First-principles data

C15 NbCr2 (Fd-3m); LDA; a-axis lattice constant: 6.815 Å; vs observed: a = 6.99 Å
MgCu2-type CePt$_2$; revPBE+D3; a-axis lattice constant: 7.640 Å; vs observed: a = 7.73 Å (MgCu2 type (C15), X-ray diffraction)
Cs2 O12 Te1 W3 (P6$_3$); r2SCAN+rVV10; a-axis lattice constant: 7.319 Å; unit-cell edge length c: 12.295 Å; vs observed: a = 7.328, c = 12.408 Å (296 K, diffraction)
orthorhombic ZnSb; AM05; a-axis lattice constant: 6.163 Å; b lattice parameter: 7.693 Å; unit-cell edge length c: 8.083 Å; vs observed: a = 6.162 Å (orthorhombic ZnSb, single crystal, 9 K, single-crystal XRD, on the paper's own axes)
vacancy-ordered double perovskite Cs$_2$TeBr$_6$; PBE0; a-axis lattice constant: 11.212 Å; vs observed: a = 10.888 Å (diffraction)
α-P$_4$S$_3$ (Pnma); PBE; a-axis lattice constant: 11.401 Å; b lattice parameter: 10.365 Å; unit-cell edge length c: 16.375 Å; vs observed: a = 10.456, b = 9.548, c = 13.625 Å (diffraction, on the paper's own axes)
D024 HfPd3 (P63/mmc); HSE06+D3; a-axis lattice constant: 5.536 Å; unit-cell edge length c: 9.087 Å; vs observed: a = 5.595, c = 9.192 Å (DO24)
Mo2 N1 (I4$_1$/amd); PBE+D3; a-axis lattice constant: 4.224 Å; unit-cell edge length c: 7.935 Å; vs observed: a = 4.21, c = 8.06 Å (tetragonal)
diaspore (AlO(OH)) (Pnma); BLYP; a-axis lattice constant: 9.592 Å; b lattice parameter: 2.894 Å; unit-cell edge length c: 4.497 Å; vs observed: a = 9.425, b = 2.845, c = 4.401 Å (diffraction, on the paper's own axes)
Eu1 Ge3 Ir1 (I4mm); revPBE+D3; a-axis lattice constant: 4.372 Å; unit-cell edge length c: 10.021 Å; vs observed: a = 4.43, c = 10.041 Å (tetragonal BaNiSn3-type, powder XRD)
Cu2 O2 Sr1 (I4$_1$/amd); SCAN; a-axis lattice constant: 5.434 Å; unit-cell edge length c: 9.787 Å; vs observed: a = 5.48 Å (single crystal, X-ray diffraction)
sinoite (Si$_2$ON$_2$); r2SCAN+rVV10; a-axis lattice constant: 8.868 Å; b lattice parameter: 5.482 Å; unit-cell edge length c: 4.845 Å; vs observed: a = 8.872, b = 5.492, c = 4.849 Å (diffraction, on the paper's own axes)
orthorhombic YF$_3$; revTPSS; a-axis lattice constant: 6.403 Å; b lattice parameter: 6.893 Å; unit-cell edge length c: 4.386 Å; vs observed: a = 6.354, b = 6.854, c = 4.395 Å (diffraction, on the paper's own axes)
t-Na$_3$SbS$_4$; LDA; a-axis lattice constant: 6.950 Å; unit-cell edge length c: 7.073 Å; vs observed: a = 7.16, c = 7.291 Å (tetragonal, powder, structural analysis from earlier work)
ZnS2 (Pa-3); BLYP; a-axis lattice constant: 6.147 Å; vs observed: a = 5.954 Å (pyrite, synthesized under high pressure)
Eu1 K1 S4 Si1 (P2$_1$); PBEsol; a-axis lattice constant: 6.460 Å; b lattice parameter: 6.489 Å; unit-cell edge length c: 8.636 Å; interaxial angle β: 107.81 degrees
δ-TiH$_2$; PBE; a-axis lattice constant: 4.422 Å; vs observed: a = 4.461 Å (fcc, made under electron beam, 1 Mrad/s, X-ray diffraction)
SrMn2As2 (P-3m1); AM05; a-axis lattice constant: 4.123 Å; unit-cell edge length c: 7.194 Å; vs observed: a = 4.29, c = 7.24 Å (trigonal, corrugated honeycomb Mn layers, single crystal, 5 K, single-crystal neutron diffraction)
YAG (Y$_3$Al$_5$O$_{12}$) (Ia$\bar{3}$d); r2SCAN; a-axis lattice constant: 12.010 Å; vs observed: a = 12.01 Å (cubic, 300 K)
cyanospinel K$_2$Cd(CN)$_4$; LAK; a-axis lattice constant: 12.800 Å; vs observed: a = 12.87 Å (H1_1 (spinel type), diffraction)
Cr2 Mg1 O4 (Fd$\bar{3}$m); optB86b-vdW; a-axis lattice constant: 8.340 Å; vs observed: a = 8.32 Å (H1_1 (spinel type), diffraction)
Pd3Pb (Pm-3m); BEEF-vdW; a-axis lattice constant: 4.156 Å; vs observed: a = 4.01 Å (L1_2 (AuCu3 type))
Cs1 I3 Sn1 (Pnma); rev-vdW-DF2 (remark: it relaxed far from the starting structure); a-axis lattice constant: 8.926 Å; b lattice parameter: 12.372 Å; unit-cell edge length c: 8.291 Å; vs observed: a = 10.35, b = 4.763, c = 17.684 Å (300 K, diffraction, on the paper's own axes)
Zr2Ga (I4/mcm); r2SCAN+rVV10; a-axis lattice constant: 6.678 Å; unit-cell edge length c: 5.427 Å; vs observed: a = 6.708, c = 5.437 Å (diffraction)
Sn3 Zr5 (P6$_3$/mcm); r2SCAN+D3; a-axis lattice constant: 8.481 Å; unit-cell edge length c: 5.760 Å; vs observed: a = 8.461, c = 5.777 Å (hexagonal Mn5Si3-type, powder XRD Rietveld refinement)
AlN (F-43m); B3LYP; a-axis lattice constant: 4.385 Å; vs observed: a = 4.38 Å (zincblende)
V2AlC MAX phase (P63/mmc); r2SCAN-L; a-axis lattice constant: 2.889 Å; unit-cell edge length c: 13.105 Å; vs observed: a = 2.91, c = 13.14 Å (powder, XRD)
Cl4 Zr1 (P2/c); RPBE (remark: it relaxed far from the starting structure); a-axis lattice constant: 7.488 Å; b lattice parameter: 8.881 Å; unit-cell edge length c: 6.488 Å; interaxial angle β: 106.66 degrees; vs observed: a = 6.361, b = 7.407, c = 6.256 Å (X-ray diffraction, on the paper's own axes)
B2 Bi2 O7 Zn1 (Pba2); rVV10; a-axis lattice constant: 10.951 Å; b lattice parameter: 11.062 Å; unit-cell edge length c: 4.966 Å; vs observed: a = 10.823, b = 11.016, c = 4.884 Å (293 K, diffraction, on the paper's own axes)
Pt2Si (I4/mmm); rev-vdW-DF2; a-axis lattice constant: 3.956 Å; unit-cell edge length c: 5.992 Å; vs observed: a = 3.948, c = 5.963 Å (diffraction)
layered perovskite Sr2RuO4 (I4/mmm); AM05; a-axis lattice constant: 3.835 Å; unit-cell edge length c: 12.713 Å; vs observed: a = 3.87, c = 12.74 Å (K2NiF4 type)
Au1 Hf2 (I4/mmm); HSEsol; a-axis lattice constant: 3.207 Å; unit-cell edge length c: 11.648 Å; vs observed: a = 3.231, c = 11.606 Å (X-ray powder diffraction)